DFT results

Sr2Te3 in P-1, #2 / optB88-vdW / formation enthalpy: -1.4 eV per atom
Zr3Pd4As4 in I-42m, #121 / HLE16 / reciprocal of the direction-averaged inverse hole effective mass: 0.325 m_0
Hf3TiSe5Te3 in P3m1, #156 / r2SCAN+D3(BJ) / unit cell dimension a: 3.766 Å / c lattice constant: 25.62 Å / volumetric mass density: 7.180 g/cc / mean nearest-neighbour (NN) spacing: 2.705 Å / smallest first-neighbour distance of tellurium: 2.805 Å / longest Te bond length in the first coordination shell: 2.845 Å
hexagonal La2O3 in P-3m1, #164, -1% [11-20] uniaxial strain / DFT (PBEsol) / mean atomic volume: 16 Å^3/atom; vs lab value: unstrained La2O3 (Ia-3): volume 18.62 Å³/atom (diffraction)
TaMoNi12Ga2 in I4/mmm, #139 / SG4 / DOS within ~0.4 eV of E_F: 0.595 states/eV per atom
Sr2MgO2I2 in C2/m / MACE-MPA-0 (machine-learned potential) / mean atomic volume: 26 Å^3/atom
C10H12N4O5Te in P1 / rVV10 / mean atomic volume: 10 Å^3/atom
Ti3IrNi3Si5 in R3m, #160 / PET-OMat-S (machine-learned potential) / mean atomic volume: 15 Å^3/atom
LiTiCoSn in F-43m, #216, in the LiTiRhSn lattice / optPBE-vdW / arithmetic mean of the Voigt and Reuss shear moduli: 44.44 GPa / Hill Young's modulus E_H: 111.5 GPa / stiffness matrix element C11: 129.1 GPa / stiffness matrix element C12: 49.29 GPa / stiffness matrix element C44: 47.76 GPa
Mg2SSe in Pmmn, #59 / MACE-MPA-0 (machine-learned potential) / mean atomic volume: 19 Å^3/atom
Sr2AgBi in Pm-3m / MS2 (remark: doubtful: it includes the strain energy of another functional's geometry) / formation enthalpy: -0.5 eV per atom
3R-ScAgO2 / r2SCAN meta-GGA / bulk modulus K: 136 GPa
Cd2MgS3 in Cc, #9 / r2SCAN meta-GGA / calculated minimum vertical band gap: 2.288 eV
K2AcBiSe4 in P2/m, #10 / r2SCAN meta-GGA / formation enthalpy: -1.5 eV per atom
Ag5CoAl4 in P4/mmm / r2SCAN meta-GGA / mean atomic volume: 16 Å^3/atom
CrGaSe3 in P2_1/m, #11, (010)-layered antiferromagnetic order / HSE06 hybrid DFT / calculated band gap: 1.6 eV
CoRhAs2 in Pmc2_1, #26 / HSE06 hybrid DFT / DOS within ~0.2 eV of E_F: 0.267 states/eV per atom / total energy with respect to the P21/m structure: -6.71 meV/atom
CsGdSeS in P2/m, #10 / HSE06 hybrid DFT / calculated band gap: 2.5 eV
Al3Te2Se2 in C2/m, +1.5% biaxial strain in the (100) plane / r2SCAN+rVV10 / calculated band gap: 0.0 eV
CrNi2S4 in P-1, #2 / r2SCAN meta-GGA (remark: not the ground state) / calculated band gap: 0.0 eV
Sc2PdSb3 in P-4m2, +0.75% biaxial strain in the (001) plane / r2SCAN meta-GGA / mean atomic volume: 23 Å^3/atom
Sr3SiSe in Imma, #74 / HSE06 hybrid DFT / calculated band gap: 0.6 eV
GaAl4BP6 in P3m1 / HSE06 hybrid DFT / calculated band gap: 1.7 eV
C8H12 in C2/c, at 4 GPa / PET-MAD-S 1.6+D3(BJ) (machine-learned potential) / lowest zone-center optical phonon frequency (negative if imaginary): 103.8 cm-1